{"compound": "monoclinic HgZnS2", "space_group": "Cm", "system": "-0.8% isotropic strain within the (001) plane", "method": "Stillinger-Weber (force field)", "elastic strain energy [meV per atom]": 0.905, "half-trace of the in-plane stress tensor (compression negative) [GPa]": -0.816}
{"compound": "monoclinic Li4Nb3Mn3Te2O16", "space_group": "Cm", "system": "uniaxial [010] strain of -1.2%", "method": "GGA-PBE", "remark": "not the ground state", "highest spin moment of any atom [μ_B]": 3.996, "elastic strain energy [meV per atom]": 2.354, "σ (uniaxial, tension positive) [GPa]": -1.088}
{"compound": "orthorhombic MnCoPtNi", "space_group": "Imma", "system": "-3% (001) biaxial strain, out-of-plane dimension fixed", "method": "WC", "calculated bandgap energy [eV]": 0.00}
{"compound": "orthorhombic Mg2GeZnO4", "space_group": "Amm2", "system": "in the unit cell of Mg2CdZnO4", "method": "HSE", "calculated minimum direct energy gap [eV]": 2.860}
{"compound": "rhombohedral CrVO3", "space_group": "R3c", "method": "PET-OMat-S (machine-learned potential)", "volume [Å³ per atom]": 10.5}
{"compound": "monoclinic LaTa3O9", "space_group": "C2/m", "system": "uniaxial [010] strain of -1%", "method": "rev-vdW-DF2", "remark": "doubtful", "m_e* [m0]": 0.47}
{"compound": "cubic ZrN", "system": "under an applied pressure of 2 GPa", "method": "GGA-PBEsol", "cell parameter a [Å]": 4.533, "crystal density [g/cm³]": 7.504, "average nearest-neighbor distance ⟨d_NN⟩ [Å]": 2.266, "minimum first-shell coordination distance d_min of Zr [Å]": 2.266, "longest Zr bond length in the first coordination shell [Å]": 2.266, "ΔV/V_0 [%]": -0.726, "experiment": "ZrN (cubic, Fm-3m) at ambient pressure: a = 4.56 Å (298 K), density 7.09 g/cm³ (298 K)"}
{"compound": "3C-GaP", "method": "r²SCAN", "modulus of rigidity (Hill average) [GPa]": 57.42, "Young's modulus (Voigt–Reuss–Hill average) [GPa]": 141.7, "elastic tensor component C11 [GPa]": 140.0, "elastic tensor component C12 [GPa]": 62.83, "elastic tensor component C44 [GPa]": 74.95, "experiment": "shear modulus 55.3 GPa (isotropic average of measured elastic constants), Young's modulus 140 GPa, C11 140.5 GPa (cubic), C12 62.53 GPa (zincblende, single crystal, 300 K, n-type, 1-8e16 cm-3), C44 70.33 GPa (single crystal, 300 K)"}
{"compound": "triclinic As5P3O12", "space_group": "P1", "method": "PBEsol+D3", "m_e* [m0]": 1.11}
{"compound": "tetragonal Ta3Nb2Ru5", "space_group": "P4/mmm", "method": "GGA-PBEsol", "formation energy per atom [eV atom⁻¹]": -0.25}
{"compound": "Cd4SSeTe2", "space_group": "Pmm2", "method": "r²SCAN+rVV10", "volume [Å³ per atom]": 25.5}
{"compound": "InAl2As3", "space_group": "P3m1", "method": "GGA-PBEsol", "Debye temperature Θ_D from the average sound velocity [K]": 318.0}
{"compound": "trigonal HfMoCN", "space_group": "P3m1", "method": "GGA-PBE", "mean density of states in a window of roughly ±0.2 eV centred on E_F [states/eV per atom]": 0.374, "mean magnitude of the group velocity on the Fermi surface [10⁵ m/s]": 3.467, "direction-averaged Drude plasma frequency [eV]": 3.451, "in-plane Drude plasma frequency [eV]": 4.146, "intraband plasma energy for polarisation parallel to the c axis [eV]": 1.157, "direction-averaged resistivity scaling figure of merit (ρ_0λ) [10⁻¹⁶ Ω m²]": 16.38}
{"compound": "cubic SrCaZr2O6", "space_group": "Fm-3m", "method": "GGA-PBEsol", "formation energy per atom [eV atom⁻¹]": -3.25}
{"compound": "ZrPtS4", "space_group": "C2/m", "system": "+1.6% uniaxial strain along [001], other dimensions held", "method": "PET-OMAD-S+D3(BJ) (machine-learned potential)", "elastic strain energy [meV per atom]": 1.737, "σ (uniaxial, tension positive) [GPa]": 1.707}
{"compound": "cubic MgAgAuSn", "space_group": "F-43m", "method": "r²SCAN", "mean density of states in a window of roughly ±0.2 eV centred on E_F [states/eV per atom]": 0.272}
{"compound": "PbI2", "system": "nanosheet", "method": "HSE", "calculated bandgap energy [eV]": 3.27}
{"compound": "trigonal HgZnTe2", "space_group": "P3m1", "system": "uniaxial [0001] strain of +1.5%", "method": "GGA-PBEsol", "average strain perpendicular to the loading direction [%]": -0.407}
{"compound": "monoclinic Ru2GeSi", "space_group": "P21", "system": "uniaxial [100] strain of +4.5%", "method": "MACE-MPA-0 (machine-learned potential)", "elastic strain energy [meV per atom]": 12.28, "σ (uniaxial, tension positive) [GPa]": 5.885}
{"compound": "monoclinic PtPd2NiSi4", "space_group": "Pm", "system": "uniaxial [010] strain of +0.75%", "method": "MACE-MPA-0 (machine-learned potential)", "volume [Å³ per atom]": 14.3}
{"compound": "trigonal Co2Al", "space_group": "P-3m1", "method": "SevenNet-l3i5 (machine-learned potential)", "elastic tensor component C44 [GPa]": 62.18, "Hill-averaged Poisson ratio": 0.363, "polycrystalline longitudinal elastic wave velocity v_l [km s⁻¹]": 6.707, "transverse acoustic velocity v_T in polycrystalline form [km s⁻¹]": 3.106, "Debye temperature Θ_D from the average sound velocity [K]": 461.4}
{"compound": "monoclinic Hg6Sn2Se7Te", "space_group": "Pm", "system": "in the unit cell of Pb6Sn2Se7Te", "method": "LDA", "calculated bandgap energy [eV]": 0.00}
{"compound": "tetragonal Ta2PbSiGe4", "space_group": "P-42m", "system": "+2% (001) biaxial strain, out-of-plane dimension fixed", "method": "GGA-PBE", "average nearest-neighbor distance ⟨d_NN⟩ [Å]": 2.560, "minimum first-shell coordination distance d_min of Pb [Å]": 2.918, "longest Pb bond length in the first coordination shell [Å]": 2.918}
{"compound": "trigonal SnTiSe4", "space_group": "P-3m1", "system": "in the unit cell of SnGeSe4", "method": "GGA-PBE", "mean density of states in a window of roughly ±0.2 eV centred on E_F [states/eV per atom]": 0.145}
{"compound": "trigonal WCoSi", "space_group": "P3112", "method": "BLYP", "volume [Å³ per atom]": 13.6}
{"compound": "NiSnO2Cl2", "system": "nanosheet, +1.5% uniaxial strain along the shortest lattice vector", "method": "LDA", "highest spin moment of any atom [μ_B]": 1.464, "elastic strain energy [meV per atom]": 1.641}
{"compound": "orthorhombic HfTi2VO8", "space_group": "Pmmm", "system": "sheared by +5.4% between the [010] and [001] axes", "method": "HSE", "net spin moment [μB per atom]": 0.08}
{"compound": "rock salt NaBr", "space_group": "Fm-3m", "method": "GGA-PBEsol", "volume [Å³ per atom]": 25.9, "experiment": "volume 26.65 Å³/atom (305 K, diffraction)"}
{"compound": "SnPtSe4", "system": "nanosheet, biaxial in-plane strain ε = +2%", "method": "GGA-PBEsol", "electron affinity (EA) [eV]": 4.66}
{"compound": "tetragonal CdP2", "space_group": "I4122", "method": "GLLB-SC", "directional harmonic mean hole mass ⟨1/m_h*⟩⁻¹ [m0]": 0.544}
{"compound": "orthorhombic NbW2MoSe8", "space_group": "Pmm2", "system": "uniaxial [001] strain of -3.6%", "method": "PBE+D3(BJ)", "cell parameter a [Å]": 3.344, "length of lattice vector b [Å]": 12.68, "c [Å]": 5.535, "crystal density [g/cm³]": 8.404, "average nearest-neighbor distance ⟨d_NN⟩ [Å]": 2.519, "minimum first-shell coordination distance d_min of W [Å]": 2.509}
{"compound": "orthorhombic Si3Ge5", "space_group": "Pmm2", "system": "-0.75% isotropic strain within the (100) plane", "method": "r²SCAN", "elastic strain energy [meV per atom]": 1.625, "half-trace of the in-plane stress tensor (compression negative) [GPa]": -1.436}